Calculated properties

With a learned potential, harmonic, on a structure that the potential relaxed and DFT didn't, we obtain for trigonal Cu₃KS₂ [No. 164] (element: K) a lowest optical phonon at Γ (negative if imaginary) by a learned potential of 70 cm⁻¹, a highest phonon at Γ without the LO shift by a learned potential of 435 cm⁻¹, a lowest phonon among the waves that double the cell (negative if imaginary) by a learned potential of 39 cm⁻¹, a most imaginary phonon (negative, or 0 if there is none) by a learned potential of 0 cm⁻¹, a top of the phonon spectrum by a learned potential of 443 cm⁻¹ and a mean phonon frequency by a learned potential of 174 cm⁻¹. With r²SCAN, we obtain for trigonal Cs₂TeO₃ [No. 164] a net moment of 0.0 μB/atom. With r²SCAN, we obtain for CaLuNi2As2 [P63/mmc] a density of 7.31 g/cm³, an energy above competing phases of 0 meV/atom, a cohesive energy of 4.59 eV/atom and a states at Fermi level of 0.32 per eV per atom. With HSE, we obtain for monoclinic AlKTe₂ [No. 15] a computed least direct gap of 2.82 eV and a computed band gap with spin-orbit coupling of 2.74 eV. Calculations on tetragonal BaBr₂Cl₄ [No. 139] with r²SCAN yield a density of 2.96 g/cm³, an energy above competing phases of 55 meV/atom and a cohesive energy of 2.67 eV/atom. With PBEsol with the coupling to phonons, we obtain for Ca3Al2Si4 [P-3m1] a Sommerfeld coefficient γ of 12.63 mJ/(mol K²). With r²SCAN, we obtain for orthorhombic AlBa₄Si₃ [No. 38] a volume of 33 Å³/atom. Calculations on orthorhombic In₄Cd₅Ag₂Se₁₂ [No. 23] with r2SCAN+rVV10 yield a density-of-states mass of the electrons of 0.10 mₑ, an electron mass in the lightest direction of 0.11 mₑ, an electron mass in the heaviest direction of 0.11 mₑ, an electrons' distance to the next band at their edge of 2.00 eV, a density-of-states mass of the holes of 2.16 mₑ and a hole mass in the lightest direction of 0.96 mₑ. Calculations on LaBrCl2 [P21/m] with HSE yield a computed band gap of 5.2 eV. Calculations on GaSc₂C MAX phase with r²SCAN yield a density of 4.14 g/cm³, an energy above competing phases of 70 meV/atom, a cohesive energy of 5.25 eV/atom and a states at Fermi level of 0.59 per eV per atom. With r²SCAN, we obtain for tetragonal ScSrHO₂ [No. 123] a volume of 13 Å³/atom. Calculations on rhombohedral Zr₄CN₃ [No. 166] with linear response in PBEsol yield an electron-phonon coupling λ of 0.58. With r²SCAN, we obtain for hexagonal Co₃ZrB₂ [No. 191] a net moment of 0.0 μB/atom. With r²SCAN, we obtain for tetragonal AlBe₂LiS₄ [No. 121] (remark: without LO-TO splitting) a top optical phonon of 570 cm-1. Calculations on triclinic W₂In₂O₇ [No. 2] with HSE yield a computed least direct gap of 1.79 eV. With r2SCAN+rVV10, we obtain for hexagonal PtCaN [No. 187] a least plasma energy over polarisations of 0.65 eV, a share of sunlight that a flat surface absorbs of 55 %, a plasmonic quality −ε1/ε2 at 633 nm of 0.76, a reflectance at 633 nm of 46 % and a contrast of the reflectance between polarisations at 633 nm of 74 points. Calculations on hexagonal Zn₂Ir₃Ba [No. 191] with GGA-PBE yield an energy of formation of -0.2 eV/atom. Calculations on monoclinic Bi₂TlRbS₄ [No. 10] with G0W0@r2SCAN (with r2SCAN's spin-orbit coupling added) yield a computed least direct gap by G0W0 with spin-orbit coupling of 1.00 eV and a computed excess of the least direct gap over the band gap by G0W0 with spin-orbit coupling of 0.00 eV. Calculations on orthorhombic CaHF [No. 62] with r2SCAN+rVV10 yield an energy above competing phases of 35 meV/atom. With r²SCAN, we obtain for hexagonal Be₂Pd₃Sr [No. 191] a phonon-limited resistivity at 300 K of 10 μΩ cm. With r2SCAN+rVV10, we obtain for tetragonal PbI₂ [No. 141] (remark: without LO-TO splitting) a top optical phonon of 84 cm-1. Measurements on PbI2 (P-3m1) find a highest zone-centre phonon of 93.97 cm⁻¹ (film, Raman spectroscopy). With r2SCAN+rVV10, we obtain for orthorhombic Sn₂CaF₆ [No. 42] an energy of formation of -3.0 eV/atom. Calculations on orthorhombic CdRb₄SbCl₃ [No. 31] with a calculation of effective masses (r2SCAN on HSE06's structure, without spin-orbit coupling) yield a mean mass of the heavier carrier in r2SCAN of 0.29 mₑ. With strained cells' levels (r2SCAN, without spin-orbit coupling), we obtain for orthorhombic Mg₂Ba₂GeN₄ [No. 72] (temperature: 300, bands: hse06, carriers: electrons, doping: 19) an electrons' deformation potential of 1.9 eV.